- brownmillerite-type Ca2CoAlO5: r²SCAN net spin moment 0.0 μ_B/atom
- Sc5Si3 (#193): optB88-vdW (remark: doubtful: it includes the strain energy of another functional's geometry) formation energy -0.8 eV per atom; vs observed: formation enthalpy = -719.1 kJ/mol (solute-solvent drop calorimetry at 1473 K)
- tetragonal indium monotelluride: r²SCAN calculated electronic band gap 0.2 eV; vs observed: band gap = 0.22 eV (polycrystal, optical absorption)
- Ge2V2O5 (#164): vdW-DF net spin moment 0.3 μ_B/atom
- ordered In0.5Ga0.5P (#156), -1% [0001] uniaxial strain: HSE06@PBE calculated electronic band gap 1.4 eV; vs observed: unstrained In0.5Ga0.5P (alloy, F-43m): band gap = 1.9 eV (295 K)
- ordered PbZr0.5Ti0.5O3 (#123): GGA-PBEsol (remark: doubtful) reciprocal of the direction-averaged inverse hole effective mass 0.454 m₀
- MoIn2B2 (#44): GGA-PBEsol calculated density 7.554 g/cm^3, average nearest-neighbour interatomic distance 2.107 Å, lattice constant a 3.263 Å, lattice parameter b 8.549 Å, unit-cell edge length c 5.473 Å, avg. NN distance at the In site (7 neighbors) 2.766 Å
- CuMnO2 (#2), (100) in-plane biaxial strain of +2.4%, no out-of-plane cell relaxation: GGA-PBEsol net spin moment 0.0 μ_B/atom
- ordered Mg0.5Cd0.5Br2, two-dimensional structure: PBE+D3 minimum optical phonon frequency ω_min at the Γ point (imaginary modes negative) 62.21 cm-1
- CuAlTe2 (copper aluminum ditelluride) (#122): GGA-PBEsol atomic volume 27 Å³ per atom
- GaScAl2O6 (#146), (0001) in-plane biaxial strain of -2.25%: AM05 (remark: doubtful) reciprocal of the direction-averaged inverse hole effective mass 1.624 m₀
- SrCu2O3 (#65), (001) in-plane biaxial strain of -3%: LDA+U density of states within about 0.2 eV of the Fermi energy 0.295 states/eV per atom
- Ca3AsCl3 (#221): DFT-LDA average high-frequency dielectric constant 4.834, mean long-wavelength refractive index 2.199, birefringence (ne − no) 0.000
- KCoGaF6 (#74): PBE+U maximum atom-resolved spin moment 2.790 μ_B
- Gd2Au2GaP (P-6m2): GGA-PBEsol calculated density 10.92 g/cm^3, average nearest-neighbour interatomic distance 2.702 Å, lattice constant a 4.318 Å, unit-cell edge length c 7.618 Å, avg. NN distance at the P site (3 neighbors) 2.493 Å
- B2 RuTi (Pm-3m): revPBE density of states within about 0.2 eV of the Fermi energy 0.255 states/eV per atom, Fermi velocity averaged over the Fermi surface 6.905 10⁵ m/s, G_VRH 107.4 GPa, Hill-averaged Young's modulus 274.9 GPa, elastic modulus C11 402.8 GPa, elastic modulus C12 110.7 GPa
- gamma-gallium selenide (#160), (0001) in-plane biaxial strain of -2%: PBE+D3(BJ) atomic volume 24 Å³ per atom; vs observed: unstrained GaSe (P63/mmc): volume = 24.13 Å³/atom (diffraction)
- ordered Cd0.5Zn0.5S0.75Se0.25 (#156): GGA-PBEsol (remark: without LO-TO splitting) highest-frequency Γ mode without LO–TO splitting 331 cm-1
- rock-salt barium sulfide: HSE calculated minimum direct energy gap 3.173 eV; vs observed: smallest direct gap = 3.94 eV (NaCl structure, 2 K, at X)
- Mg4HfSiO8 (C2/m), +2% uniaxial strain along [010], other dimensions held: GGA-PBE effective mass of electrons 0.40 m₀
- Zn5HgS6 (P3m1): Stillinger-Weber (force field) G_VRH 22.78 GPa, Hill-averaged Young's modulus 62.27 GPa, elastic modulus C11 106.5 GPa, elastic modulus C12 59.15 GPa, elastic modulus C13 62.95 GPa, elastic modulus C33 120.3 GPa
- ordered Cd0.5Hg0.5Te (#156): PBEsol+D3(BJ) formation energy -0.1 eV per atom
- Bi3In2GaSe6Te3, two-dimensional structure: GGA-PBEsol average nearest-neighbour interatomic distance 2.807 Å, thickness between the outermost atoms 6.786 Å, lattice constant a 7.002 Å, avg. NN distance at the Bi site (6 neighbors) 3.012 Å
- MnP-type platinum monogermanide (#62): MACE-MPA-0 (machine-learned potential) formation energy -0.5 eV per atom; vs observed: formation enthalpy = -90.79 kJ/mol, or -0.4705 eV/atom (direct synthesis calorimetry)
- ordered Li0.5Na0.5Cl0.5Br0.5 (#160), (0001) in-plane biaxial strain of +3%: GGA-PBEsol (remark: without LO-TO splitting) highest-frequency Γ mode without LO–TO splitting 288 cm-1
- ordered Mg0.75Zn0.25O (#65): revPBE+D3 (remark: doubtful: it includes the strain energy of another functional's geometry) formation energy -2.3 eV per atom
- Zr4In2CN (#164): PET-OMat-S (machine-learned potential) elastic modulus C44 65.84 GPa
- ZrCu (#221): PW91 calculated electronic band gap 0.0 eV
- rock-salt indium nitride (#225): PET-OMAD-S (machine-learned potential) (remark: without LO-TO splitting) highest-frequency Γ mode without LO–TO splitting 296 cm-1; vs observed: InN (F-43m): highest zone-centre phonon = 457 cm⁻¹ (film, Raman scattering)
- In2GaAs3 (#156): GGA-PBEsol atomic volume 27 Å³ per atom
- K2PbSnO3 (C2): PBE+D3(BJ) (remark: doubtful) effective mass of electrons 0.48 m₀
- ordered Sn0.5Ge0.5O2 (#14): HSE06@PBE calculated minimum direct energy gap 2.570 eV